ordered Ga0.75Al0.25Te0.125Se0.875 in P3m1 by LDA -> average electron effective mass 0.12 m0
FeSeO4 in Cmcm by PBE+U (remark: not the ground state) -> density of states within about 0.4 eV of the Fermi energy 0.163 states/eV per atom, DOS spin polarization near E_F 81.61 %, highest spin moment of any atom 3.753 μ_B
ordered Ga0.875Al0.125N in P3m1, biaxially strained by +1% in the (0001) plane by MACE-MPA-0 (machine-learned potential) -> cell volume per atom 11.8 A^3/atom
Ga6P5As in P-4m2, -0.5% uniaxial strain along [100] by PBEsol -> c-axis lattice parameter 16.44 angstrom, density 4.391 g/cm3, average distance from each atom to its closest neighbor 2.361 angstrom, shortest As nearest-neighbour distance 2.417 angstrom, maximum first-shell As–neighbour separation r_max 2.420 angstrom, average lateral strain 0.108 %
tin antimonide SnSb7 in R3m by PBE+D3(BJ) (remark: doubtful: it includes the strain energy of another functional's geometry) -> ΔE_f 0.02 eV/atom
Be3ZnO3Se in Pm, -0.75% uniaxial deformation along [100] by PBEsol -> maximum first-shell Se–neighbour separation r_max 2.682 angstrom, average lateral strain 0.200 %
Sr2TiSnO6 in I4/m by PBE -> density 5.601 g/cm3, average distance from each atom to its closest neighbor 2.117 angstrom, lattice parameter a 5.655 angstrom, c-axis lattice parameter 8.117 angstrom, average nearest-neighbor distance at the 6-coordinate Ti site 1.977 angstrom
osmium iridium selenide OsIrSe4 in P2/m by LDA -> density of states within about 0.2 eV of the Fermi energy 1.006 states/eV per atom
ordered Cd0.5Zn0.5S in P-4m2 by PBEsol -> lattice parameter a 3.932 angstrom, c-axis lattice parameter 5.657 angstrom, density 4.592 g/cm3, average distance from each atom to its closest neighbor 2.382 angstrom, shortest Cd nearest-neighbour distance 2.510 angstrom, maximum first-shell Cd–neighbour separation r_max 2.510 angstrom
Pd-Au-Sn compound PdAuSn8 in C222, +1.6% uniaxial deformation along [010] by PBEsol -> lattice parameter a 6.440 angstrom, b 11.77 angstrom, c-axis lattice parameter 6.408 angstrom, density 8.571 g/cm3, average distance from each atom to its closest neighbor 2.799 angstrom, shortest Pd nearest-neighbour distance 2.790 angstrom
YScAlN3 in P3m1 by PET-OMAD-S (machine-learned potential) -> cell volume per atom 11.2 A^3/atom
ordered Cd0.5Mg0.5Te in P3m1 by PET-OMat-S (machine-learned potential) -> bulk elastic modulus 35 GPa
HgZnS2 in P3m1, +6.75% shear strain between [1-100] and [11-20] by PBE+D4 -> theoretical minimum direct band gap 0.208 eV
rock-salt BaS in Fm-3m by PBE -> G_H 24.46 GPa, isotropic Young's modulus in the Voigt–Reuss–Hill (VRH) scheme 61.40 GPa, C11 90.00 GPa, C12 17.73 GPa, C44 18.74 GPa
iridium nickel ruthenium silicide IrNi2RuSi4 in Pm, at a pressure of 6 GPa by PBEsol -> lattice parameter a 5.455 angstrom, b 2.953 angstrom, c-axis lattice parameter 6.172 angstrom, density 8.736 g/cm3, average distance from each atom to its closest neighbor 2.326 angstrom, average nearest-neighbor distance at the 6-coordinate Ir site 2.425 angstrom
Fe2CoZn in P4/mmm, on the lattice of Fe2CoAl by PBE -> C12 171.4 GPa, C13 135.2 GPa, C33 228.8 GPa, C44 110.9 GPa, highest spin moment of any atom 2.587 μ_B, polycrystalline Poisson's ratio ν (Hill average) 0.338
ordered Sn0.25Ge0.75S0.5Se0.5 in Pm by PBEsol (remark: doubtful: it includes the strain energy of another functional's geometry) -> ΔE_f -0.36 eV/atom
AgH in P63mc by PBEsol -> cell volume per atom 10.8 A^3/atom
Sc2GaN3 in C2/m by PBEsol -> cell volume per atom 10.7 A^3/atom
copper selenide CuSe in Cmcm, +1.5% uniaxial deformation along [001] by MS2 -> density of states within about 0.4 eV of the Fermi energy 0.350 states/eV per atom
lead mercury telluride PbHgTe2 in R-3m, at a pressure of 2 GPa by vdW-DF-cx -> cell volume per atom 29.7 A^3/atom
Sn2SSe3 in C2/m by PBEsol+D3 (remark: doubtful: it includes the strain energy of another functional's geometry) -> ΔE_f -0.44 eV/atom
rock-salt ScSe in Fm-3m by LDA -> density of states within about 0.2 eV of the Fermi energy 0.557 states/eV per atom, average Fermi velocity 6.995 10⁵ m/s, G_H 49.54 GPa, isotropic Young's modulus in the Voigt–Reuss–Hill (VRH) scheme 127.4 GPa, C11 245.3 GPa, C12 26.24 GPa
nickel tin antimonide NiSn2Sb2 in P-3m1, at a pressure of 2 GPa by PBE -> lattice parameter a 3.357 angstrom, c-axis lattice parameter 24.22 angstrom, density 7.584 g/cm3, average distance from each atom to its closest neighbor 3.000 angstrom, average nearest-neighbor distance at the 6-coordinate Ni site 2.466 angstrom
Mg2PCl in R3m by PBE -> ΔE_f -0.86 eV/atom
LuTiCo11 in Imm2 by PBE -> total magnetic moment per atom 1.15 Bohr magnetons per atom
GeSi2N4 in Pm, biaxially strained by +1.6% in the (001) plane by SCAN -> theoretical minimum direct band gap 3.966 eV
TaWS3Se in P3m1, biaxially strained by +2% in the (0001) plane by LDA+SOC -> density of states within about 0.2 eV of the Fermi energy 0.398 states/eV per atom
perovskite TlMnF3 by r²SCAN -> total magnetic moment per atom 0.00 Bohr magnetons per atom
ordered Ge0.5Sn0.5N in R-3m by SevenNet-l3i5 (machine-learned potential) (remark: without LO-TO splitting) -> ω_max(Γ) 547 cm⁻¹
quartz-type GaPO4, biaxially strained by +1% in the (0001) plane by HSE06@PBE -> theoretical minimum direct band gap 6.410 eV; vs expt.: unstrained GaPO4 (P3121): band gap 7.1 eV
lead tin zinc sulfide PbSnZnS3 in I4mm by PBEsol -> density 5.973 g/cm3, average distance from each atom to its closest neighbor 2.458 angstrom, lattice parameter a 4.032 angstrom, c-axis lattice parameter 16.67 angstrom, average nearest-neighbor distance at the 6-coordinate Zn site 2.672 angstrom